Computed values

| compound | space group | system | functional | computed band gap [eV] | measured |
|---|---|---|---|---|---|
| PtTe3 | No. 166 | - | r2SCAN+rVV10 | 0.00 | - |
| Ac2O7Sn2 | No. 227 | - | DFT-r2SCAN | 3.06 | - |
| ZnIn2SnO6 | R3 | - | DFT-HSE06 | 3.01 | - |
| Cl2Cs3F6Li2Sc | No. 164 | - | DFT-HSE06 | 6.57 | - |
| Al3AuK2Te6 | No. 15 | - | DFT-HSE06 | 2.42 | - |
| Bi3K8O24Ta5 | No. 12 | - | G0W0 with spin-orbit coupling | 3.47 | - |
| 2H-GaSb | - | - | DFT-HSE06 | 0.74 | GaSb (P63mc): band gap = 0.84 eV (nanostructure, monochromated valence EELS onset) |
| InRh3S6 | I41/amd | - | r2SCAN+rVV10 | 0.63 | - |
| ordered Hg0.5Zn0.5Te | No. 72 | - | an optimally tuned hybrid with spin-orbit coupling | 1.39 | - |
| W4Se5S3 | R3m | - | DFT-HSE06 | 1.52 | - |
| Ga2HgSe2Si6 | No. 164 | start: r²SCAN | GW (G0W0@r2SCAN) | 1.69 | - |
| Hg3Li8Mg4P8Zn | No. 81 | - | DD-RSH-CAM with spin-orbit coupling | 1.96 | - |
| Bi2O3 | No. 15 | - | DD-RSH-CAM with spin-orbit coupling | 3.50 | Bi2O3 (cubic): band gap = 2.9 eV (300 K, approximate) |
| Co14FeGe | No. 123 | - | DFT-r2SCAN | 0.00 | - |
| As8O12S10 | No. 8 | - | HSE06+D3 | 1.47 | - |
| Co3AlO6 | I41/amd | - | DD-r2SCANH | 3.37 | - |